Calculated properties

Within PBE, HfRhGe (P-62m) (-1% uniaxial strain along [0001]) is found to have an electronic density of states near the Fermi level (within about 0.2 eV) of 0.716 states/eV per atom, an E_strain of 0.576 meV atom⁻¹ and a uniaxial stress σ (positive in tension) of -1.242 GPa.

Within r2SCAN, ordered HgS0.5Se0.5 (Amm2, No. 38) is found to have an electronic density of states near the Fermi level (within about 0.2 eV) of 0.326 states/eV per atom and a mean Fermi velocity ⟨vF⟩ of 5.647 10⁵ m/s.

Within PBEsol, EuGe2 (P6/mmm) (remark: doubtful) is found to have an electronic density of states near the Fermi level (within about 0.2 eV) of 0.693 states/eV per atom and a near-EF spin polarization of 43.99 %.

Within r2SCAN, copper (Cu) is found to have an electronic density of states near the Fermi level (within about 0.2 eV) of 0.285 states/eV per atom, a mean Fermi velocity ⟨vF⟩ of 11.40 10⁵ m/s, a G_VRH of 58.07 GPa, an E_VRH of 155.8 GPa, an elastic constant C11 of 202.6 GPa and an elastic constant C12 of 144.8 GPa. In the lab, Cu (Fm-3m) shows a shear modulus of 48.3 GPa (fcc), a Young's modulus of 124 GPa (wire), a C11 of 170 GPa (single crystal, 300 K, ultrasonic pulse-echo) and a C12 of 121.4 GPa (A1, single crystal, 298 K, adiabatic).

Within revPBE, AlCoGeRu (P4mm, No. 99) is found to have an electronic density of states near the Fermi level (within about 0.2 eV) of 0.349 states/eV per atom, a mean Fermi velocity ⟨vF⟩ of 4.282 10⁵ m/s, a near-EF spin polarization of 13.69 % and a maximum local spin moment of 0.462 μB.

Within r2SCAN, Hf2N5Nb2Ru (R3m, No. 160) (remark: doubtful) is found to have an electronic density of states near the Fermi level (within about 0.2 eV) of 0.247 states/eV per atom.

Within r2SCAN, hcp zirconium (at 2 GPa) is found to have an electronic density of states near the Fermi level (within about 0.2 eV) of 0.836 states/eV per atom.

ordered Ta0.5Nb0.5C (R-3m, No. 166) (-1% biaxial strain in the (0001) plane) was studied in PBE, where its electronic density of states near the Fermi level (within about 0.2 eV) equals 0.322 states/eV per atom and its mean Fermi velocity ⟨vF⟩ equals 7.769 10⁵ m/s.

Within PBEsol, PbTi3 (P6_3/mmc, No. 194) (+1.2% biaxial strain in the (0001) plane) is found to have an electronic density of states near the Fermi level (within about 0.2 eV) of 1.162 states/eV per atom, an E_strain of 2.887 meV atom⁻¹ and an average in-plane normal stress (+ tensile, − compressive) of 2.379 GPa.

Within WC, CoF6K2Ni (P4/mmm, No. 123) (remark: doubtful: a missing or small moment may come from starting with too little spin, or none) is found to have an electronic density of states near the Fermi level (within about 0.2 eV) of 0.697 states/eV per atom.

Hf2N3Nb (I4/mmm, No. 139) was studied in PBEsol, where its electronic density of states near the Fermi level (within about 0.2 eV) equals 0.348 states/eV per atom.

Within PW91, ordered Sn0.25Si0.25Ge0.5 (R3m, No. 160) (+0.5% biaxial strain in the (10-10) plane) is found to have an electronic density of states near the Fermi level (within about 0.2 eV) of 0.041 states/eV per atom.

Within PBEsol, MoN2Nb (P-6m2, No. 187) (-2% biaxial strain in the (0001) plane) is found to have an electronic density of states near the Fermi level (within about 0.2 eV) of 0.458 states/eV per atom, a mean Fermi velocity ⟨vF⟩ of 3.933 10⁵ m/s, an E_strain of 18.20 meV atom⁻¹ and an average in-plane normal stress (+ tensile, − compressive) of -14.56 GPa.

GaGeLa (I4_1md, No. 109) was studied in r2SCAN, where its electronic density of states near the Fermi level (within about 0.2 eV) equals 0.319 states/eV per atom.

Hf2SnSe6 (Immm) (at 2 GPa) was studied in PBE, where its electronic density of states near the Fermi level (within about 0.2 eV) equals 0.414 states/eV per atom.

Within PBE+SOC, InNSn2 (P6_3/mmc, No. 194) is found to have an electronic density of states near the Fermi level (within about 0.2 eV) of 0.359 states/eV per atom.